Simulation summary

At the PBE level, Co3NiGeSi3 (space group R3) (+2% biaxial (0001) strain at constant perpendicular cell length) shows a density of electronic states g(E) within roughly 0.2 eV on either side of the Fermi level of 0.406 states/eV per atom.
According to PBEsol, alpha-Sn (space group Fd-3m) has a density of electronic states g(E) within roughly 0.2 eV on either side of the Fermi level of 0.068 states/eV per atom, a modulus of rigidity (Hill average) of 22.16 GPa, a Hill Young's modulus EH of 56.53 GPa, a second-order elastic constant C11 of 62.45 GPa, a second-order elastic constant C12 of 31.70 GPa and a second-order elastic constant C44 of 28.31 GPa. Experimentally, it has a C11 of 69 GPa (semiconducting form), a C12 of 29.3 GPa (inelastic neutron scattering) and a C44 of 36 GPa (gray tin (α), single crystal). Experimentally, Sn (I41/amd) has a shear modulus of 18.4 GPa (cast). Experimentally, Sn (tetragonal (white tin), I41/amd) has a Young's modulus of 53 GPa.
At the PW91 level, Ag3Cu3Sn2 (space group Pmm2) (+0.75% biaxial strain in the (001) plane) shows a density of electronic states g(E) within roughly 0.2 eV on either side of the Fermi level of 0.256 states/eV per atom.
According to revTPSS, Pt2GeSi (space group Pmc21) (+1% biaxial strain in the (001) plane) has a density of electronic states g(E) within roughly 0.2 eV on either side of the Fermi level of 0.237 states/eV per atom.
At the LDA level, RuNbSe4 (space group P-6m2) shows a density of electronic states g(E) within roughly 0.2 eV on either side of the Fermi level of 0.802 states/eV per atom.
According to PBEsol, CdSnO2Se (space group P4/mmm) has a density of electronic states g(E) within roughly 0.2 eV on either side of the Fermi level of 0.209 states/eV per atom.
At the PBE level, Be4CuAl (space group F-43m) shows a density of electronic states g(E) within roughly 0.2 eV on either side of the Fermi level of 0.139 states/eV per atom.
According to AM05, Sr2TiRuO6 (space group P4/mmm) (at 2 GPa) (remark: doubtful) has a density of electronic states g(E) within roughly 0.2 eV on either side of the Fermi level of 0.365 states/eV per atom and a maximum atom-resolved spin moment of 0.000 μ_B.
At the PBE level, RbMnTe2 (space group I-4m2) (+3% biaxial (100) strain at constant perpendicular cell length) shows a density of electronic states g(E) within roughly 0.2 eV on either side of the Fermi level of 0.454 states/eV per atom, a mean magnitude of the group velocity on the Fermi surface of 3.472 10⁵ m/s, a DOS spin polarization near EF of 99.99 %, a maximum atom-resolved spin moment of 3.807 μ_B, an E_strain of 7.688 meV atom⁻¹ and a mean in-plane stress σ∥ (positive = tensile) of 1.289 GPa.
At the LDA level, TaNb2C3 (space group Immm) (at the lattice parameters of TaNb2N3) shows a density of electronic states g(E) within roughly 0.2 eV on either side of the Fermi level of 0.309 states/eV per atom.
According to SCAN, RhFe (space group Pm-3m) (on the lattice of CoFe) has a density of electronic states g(E) within roughly 0.2 eV on either side of the Fermi level of 0.698 states/eV per atom, a mean magnitude of the group velocity on the Fermi surface of 3.969 10⁵ m/s, a DOS spin polarization near EF of -79.72 % and a maximum atom-resolved spin moment of 3.224 μ_B. Measurements on unstrained RhFe (Pm-3m) find an ordered moment of 3.3 μB (for Fe, in the antiferromagnetic phase, by neutron diffraction).
At the PBEsol level, rhenium (space group P6_3/mmc) (+3% uniaxial deformation along [0001], cell otherwise fixed) shows a density of electronic states g(E) within roughly 0.2 eV on either side of the Fermi level of 0.700 states/eV per atom, a mean magnitude of the group velocity on the Fermi surface of 5.622 10⁵ m/s, an E_strain of 26.91 meV atom⁻¹ and a uniaxial stress σ (positive in tension) of 19.46 GPa.
At the r2SCAN level, Hg3SeTe2 (space group P-3m1) (remark: doubtful) shows a density of electronic states g(E) within roughly 0.2 eV on either side of the Fermi level of 0.455 states/eV per atom.
At the PBE level, Cu3HgC (space group Pm-3m) (-2.4% biaxial strain in the (001) plane) shows a density of electronic states g(E) within roughly 0.2 eV on either side of the Fermi level of 0.299 states/eV per atom, an E_strain of 11.93 meV atom⁻¹ and a mean in-plane stress σ∥ (positive = tensile) of -6.620 GPa.
According to WC, iron (space group Fm-3m) has a density of electronic states g(E) within roughly 0.2 eV on either side of the Fermi level of 1.584 states/eV per atom, a mean magnitude of the group velocity on the Fermi surface of 3.852 10⁵ m/s, a DOS spin polarization near EF of -6.91 %, a modulus of rigidity (Hill average) of 185.3 GPa, a Hill Young's modulus EH of 416.4 GPa and a second-order elastic constant C11 of 353.6 GPa. In experiments on Fe (Im-3m), the Young's modulus is 207 GPa (ingot iron). In experiments on Fe (cubic), the shear modulus is 79.52 GPa (298 K).
According to PBEsol, α-manganese telluride (space group P6_3/mmc) (remark: doubtful) has a density of electronic states g(E) within roughly 0.2 eV on either side of the Fermi level of 0.161 states/eV per atom.